Computed values

* Ag3 Ni3 Sn2 (space group P4mm), under +4.5% shear between [110] and [001]: r²SCAN density of states N(E) averaged over approximately EF ± 0.2 eV 0.542 states/eV per atom
* LiCoO2 (lithium cobalt oxide) (space group P4/mmm): PBE+U density of states N(E) averaged over approximately EF ± 0.2 eV 0.242 states/eV per atom, average Fermi velocity 3.457 10⁵ m/s, spin polarization near the Fermi level -26.67 %, max. atomic spin moment ms 2.937 μB
* Co1 Cu1 Si2 (space group Pmc21), (001) plane strained biaxially by +2.25%: LDA density of states N(E) averaged over approximately EF ± 0.2 eV 0.329 states/eV per atom
* Mo1 S2 Se2 Ta1, 2D slab: GGA-PBEsol (remark: doubtful) density of states N(E) averaged over approximately EF ± 0.2 eV 0.410 states/eV per atom
* ordered Ti0.4Zr0.6N (space group R-3m): optB86b-vdW density of states N(E) averaged over approximately EF ± 0.2 eV 0.386 states/eV per atom
* Ga2 N1 Sb1 (space group P3m1): LAK density of states N(E) averaged over approximately EF ± 0.2 eV 0.229 states/eV per atom
* Al6 Cu2 Ni1 (space group P-3m1): r²SCAN density of states N(E) averaged over approximately EF ± 0.2 eV 0.314 states/eV per atom
* Ca2 Mn1 O6 Ti1 (space group P4/mmm), in the unit cell of Sr2TiMnO6: GGA-PBE (remark: doubtful) density of states N(E) averaged over approximately EF ± 0.2 eV 0.057 states/eV per atom, spin polarization near the Fermi level 37.48 %
* ordered TiTe0.25S0.75 (space group P-6m2): GGA-PBE density of states N(E) averaged over approximately EF ± 0.2 eV 0.629 states/eV per atom
* Ca2CuO2Br2, sheet, +2.4% biaxial strain in its plane: GGA-PBEsol density of states N(E) averaged over approximately EF ± 0.2 eV 0.143 states/eV per atom, total energy per atom referenced to zero strain 12.85 meV atom⁻¹, mean in-plane 2D stress (positive = tensile) 3.855 N/m
* CsCl-type iron monoaluminide: GGA-PBE density of states N(E) averaged over approximately EF ± 0.2 eV 1.068 states/eV per atom, average Fermi velocity 3.216 10⁵ m/s, spin polarization near the Fermi level -73.56 %, max. atomic spin moment ms 0.735 μB; vs measured: ordered moment = 0 μB (for Fe)
* Re1 S3 Se1 W1 (space group P3m1): r²SCAN density of states N(E) averaged over approximately EF ± 0.2 eV 0.349 states/eV per atom, spin polarization near the Fermi level 64.23 %, max. atomic spin moment ms 0.639 μB